Formula & Symmetry & Case & Theory & Remark & Result & measured \\
\hline
Mg$_{3}$Ni$_{2}$Ga & Fd$\bar{3}$m, no. 227 & - & r²SCAN & - & net spin moment 0.00 μB per atom & - \\
HgIn2Se4 & I-4 & - & r2SCAN+rVV10 & - & compression modulus 34 GPa & - \\
Sr$_{3}$Ru$_{2}$O$_{9}$ & P$\bar{1}$, no. 2 & - & r2SCAN with independent particles and HSE06's gap, at long wavelengths & - & static birefringence Δn (IPA) 0.161; independent-particle refractive index in the long-wavelength limit 2.32 & - \\
MgCdGe$_{2}$P$_{4}$ & I$\bar{4}$, no. 82 & (001) facet & r²SCAN & may be polar & surface energy per unit area 0.91 J/m² & - \\
hexagonal yttrium oxysulfide & P$\bar{3}$m1, no. 164 & - & HSE & - & ΔH$_{f}$ -3.38 eV per atom & - \\
La$_{3}$Nb$_{2}$N$_{6}$ & I4/mmm, no. 139 & - & r2SCAN, from the optical spectrum & - & plasma frequency of the conduction electrons 2.85 eV & - \\
NaSnN & P6$_{3}$mc, no. 186 & - & HSE06+D3 & - & mean atomic volume 16.4 Å^3/atom & volume 17.44 Å³/atom (220 K, diffraction) \\
K$_{4}$CdAs$_{2}$ & R$\bar{3}$m, no. 166 & - & HSE06+D3 & - & calculated smallest valence-to-conduction band separation at the same k-point 1.48 eV; density 2.76 g/cm3; E$_{hull}$ (compound itself excluded from the hull) 19 meV atom⁻¹ & - \\
FePt$_{5}$Ga$_{2}$ & Cmmm, no. 65 & - & phonons alone in PBEsol, with the spins held in order, at 300 K & - & electron mean free path due to electron-phonon scattering at 300 K 5.9 nm; phonon-limited electrical resistivity at 300 K 59.28 uOhm cm & - \\
PrP5 & P21/m & - & r²SCAN & - & compression modulus 64 GPa & - \\
silver bismuth tungstate & C2/m, no. 12 & - & r2SCANh & - & ΔH$_{f}$ -1.86 eV per atom & - \\
Sc$_{3}$Ge & P4$_{2}$/n, no. 86 & - & r²SCAN & the magnetic order is undecided & maximum atomic magnetic moment μ$_{max}$ 0.33 μB; J$_{s}$ 0.20 T; magnitude of the spin polarisation P at the Fermi energy 1 %; ferromagnetic stabilization energy relative to the lowest competing magnetic order 0.0 meV per magnetic atom & - \\